DFT results

| compound | space group | method | result | measured |
|---|---|---|---|---|
| vanadium pentoxide (V2O5) | Cm, no. 8 | r2SCAN+rVV10 | average volume per atom 12.7 Å³ per atom | V2O5 (Pmmn): volume 12.80 Å³/atom (292 K, diffraction) |
| iron vanadium fluoride FeVF7 | Imma, no. 74 | r2SCAN+U | average volume per atom 14.3 Å³ per atom | - |
| copper molybdenum oxide Cu4MoO5 | C2/m, no. 12 | r²SCAN | density 5.46 g/cm3; formation energy with respect to competing phases 37 meV per atom; E_coh 4.65 eV per atom | - |
| lanthanum iron nitride LaFeN2 | P3_121, no. 152 | r²SCAN | E_form -1.01 eV per atom | - |